Calculated properties

Formula, Symmetry, System, Method, Remark, Result, observed
B2 YZn, -, -, PET-MAD-S 1.6 (machine-learned potential), -, shear modulus (Hill average) 33.53 GPa; Young's modulus (Hill average) 85.58 GPa; elastic constant C11 100.1 GPa; elastic constant C12 45.48 GPa; elastic constant C44 38.46 GPa; Poisson's ratio (Hill average) 0.276, "C11 = 99.7 GPa (single crystal, single-crystal measurement), C12 = 46.5 GPa (single crystal, single-crystal measurement), C44 = 47.3 GPa (single crystal, single-crystal measurement)"
TaNbN2, P-3m1, -, optB88-vdW, -, density of states within about 0.2 eV of the Fermi level 0.285 states/eV per atom; mean Fermi velocity 4.075 10⁵ m/s, -
Pt2Ca3Sr2, C2/m, -, PET-OMat-S (machine-learned potential), -, shear modulus (Hill average) 14.15 GPa; Young's modulus (Hill average) 36.18 GPa; Poisson's ratio (Hill average) 0.278; longitudinal speed of sound in a polycrystal 2.991 km/s; transverse speed of sound in a polycrystal 1.659 km/s; elastic Debye temperature 174.0 K, -
ordered Ba0.5Ca0.5Si2, P6/mmm, -, r2SCAN meta-GGA, -, volume 23 Å³/atom, -
ZrHfGeO6, I4mm, -, DFT (PBEsol), -, volume 10 Å³/atom, -
ZnN6, C2, -, HSE06 hybrid DFT, doubtful, mean electron effective mass 1.54 m_e, -
AlB2-type zirconium boride, P6/mmm, [1-100] axis strained uniaxially by -2%, PET-OMat-S (machine-learned potential), -, volume 10 Å³/atom, unstrained ZrB2 (P6/mmm): volume = 10.18 Å³/atom (diffraction)
TlCuS2, P-4m2, -, B3LYP, -, computed smallest direct gap 0.373 eV, -
Hg2ZnS2Se, C2, -, r2SCAN meta-GGA, doubtful: it relaxed to a cell whose proportions differ from the given one's by over 8%, volume 24 Å³/atom, -
In4PtIrBa2, Amm2, -, optPBE-vdW, doubtful: it includes the strain energy of another functional's geometry, formation energy -0.5 eV/atom, -
PbPd7As2, I4/mmm, -, DFT-LDA, -, formation energy -0.3 eV/atom, -
AlRe8Ti3, P3m1, "+3% biaxial strain in (0001), no Poisson relaxation", r2SCAN meta-GGA, "doubtful: the average over energy may be far from the value at the Fermi level itself, and can even change the other way", density of states within about 0.4 eV of the Fermi level 0.801 states/eV per atom, -
ZnCo2Lu3, P4/mmm, -, r2SCAN meta-GGA, -, lowest optical phonon at the zone centre (negative if imaginary) 63.04 cm⁻¹, -
3R-Ta2CS2, R-3m, +2% biaxial strain in the (0001) plane, rVV10, -, volume 17 Å³/atom, -
NbVO4, P21/m, -, AM05, -, density of states within about 0.4 eV of the Fermi level 0.351 states/eV per atom; spin polarisation near the Fermi level 64.20 %; largest spin moment on one atom 1.503 μB, -
C4H6N4O3S2, P-1, -, HSE06+D3, -, mean electron effective mass 2.81 m_e, -
ordered HgSn0.5Si0.5P2, Ama2, -, HSE06 hybrid DFT, doubtful: it includes the strain energy of another functional's geometry, energy relative to the I-4 order 43.49 meV/atom, -
Tl2FeSe2, Ibam, on the lattice of K2FeSe2, PBEsol+DMFT, -, largest lasting moment of a d shell in the paramagnet 3.726 μB; largest instantaneous moment of a d shell 3.776 μB, -
ordered CdBeSe0.5Te1.5, P3m1, -, DFT (PBEsol), -, mean electron effective mass 0.14 m_e, -
K2SiAsP, Ima2, -1.6% uniaxial strain along [001], HSE06 hybrid DFT, -, computed band gap 1.9 eV, -
MgCd5S4Te2, P3m1, -, BEEF-vdW, -, elastic constant C44 11.96 GPa; Poisson's ratio (Hill average) 0.354; longitudinal speed of sound in a polycrystal 3.650 km/s; transverse speed of sound in a polycrystal 1.737 km/s; elastic Debye temperature 188.2 K, -
ZnMnIn2F6, Fm-3m, -, HSE06 hybrid DFT, -, net magnetic moment 0.5 μB/atom, -
Ni3BaO4, Cmmm, -, PET-OMat-S (machine-learned potential), not the ground state, shear modulus (Hill average) 42.16 GPa; Young's modulus (Hill average) 105.4 GPa; Poisson's ratio (Hill average) 0.250; longitudinal speed of sound in a polycrystal 4.915 km/s; transverse speed of sound in a polycrystal 2.838 km/s; elastic Debye temperature 380.6 K, -
Ag3ScAs2O8, C2/m, "biaxial ε_∥ = +0.8%, (100) plane", r2SCAN meta-GGA, -, computed band gap 1.4 eV, -
rock salt lanthanum monosulphide, -, -, DFT-LDA, doubtful, mean Fermi velocity 7.212 10⁵ m/s, -
CoAuCu3In, P3m1, -, DFT (PBEsol), -, net magnetic moment 0.2 μB/atom, -
ordered Rb0.5K0.5CuC2, P-4m2, at p = 4 GPa, DFT (PBEsol), -, computed band gap 1.0 eV, -
W3NbSSe7, P3m1, at p = 3 GPa, HSE06+D3(BJ), -, computed band gap 0.0 eV, -
ordered IrSbTe0.25S0.75, R3, cell parameters taken from Ir4Bi4TeS3, HSE06 hybrid DFT, -, computed band gap 1.6 eV, -
RuCo3La2Ge4, P-4m2, -, r2SCAN meta-GGA, -, elastic constant C13 77.45 GPa; elastic constant C33 151.8 GPa; elastic constant C44 70.00 GPa; largest spin moment on one atom 0.952 μB; Poisson's ratio (Hill average) 0.260; longitudinal speed of sound in a polycrystal 5.014 km/s, -
ordered Sn0.25Ge0.75Se0.75Te0.25, Pm, "biaxial ε_∥ = +2.4%, (001) plane", GW (G₀W₀@PBE), -, computed smallest direct gap 1.067 eV, -
CV2, P-3m1, "biaxial ε_∥ = +2%, (11-20) plane", r2SCAN meta-GGA, "doubtful: the average over energy may be far from the value at the Fermi level itself, and can even change the other way", density of states within about 0.2 eV of the Fermi level 0.401 states/eV per atom, -